At the optB86b-vdW+U level, DyZr2N3 (P-3m1, trigonal) (remark: doubtful: the cell isn't fully relaxed) shows a magnetic moment of 0.84 μ_B/atom. At the DFT-HSE06 level, ZnIr2Sn2 (C2/m, monoclinic) shows a volume per atom of 18.0 Å³ per atom. At the DFT-r2SCAN level, Zr2CuH2 (I4/mmm, tetragonal) (remark: without LO-TO splitting) shows a top zone-centre optical mode of 1185 cm⁻¹. According to DFT-PBEsol, Ba2Bi2S5 (C2/m, monoclinic) has an electron effective mass m* of 0.34 m0. At the DFT-r2SCAN level, SrLaYAg (P4mm, tetragonal) shows an in-plane ρ0 × λ (⊥ c) of 17.13 10⁻¹⁶ Ω m² and a c-axis resistivity scaling figure of merit (ρ0λ) of 37.27 10⁻¹⁶ Ω m². At the DFT-HSE06 level, Ba2Sn3O8 (C2/m) (-1.5% biaxial strain in the (001) plane) shows a calculated minimum direct energy gap of 4.527 eV, an elastic strain energy of 3.183 meV/atom and a direction-averaged in-plane stress σip (positive for tension) of -2.137 GPa. According to r2SCAN+D3(BJ), BiSCl (P21/m) has a lowest Γ-point phonon frequency excluding acoustic modes (imaginary reported as negative) of 35.17 cm⁻¹. At the DFT-PBEsol level, AlAs shows a volume per atom of 22.8 Å³ per atom. Measurements on it find a volume of 22.67 Å³/atom (diffraction).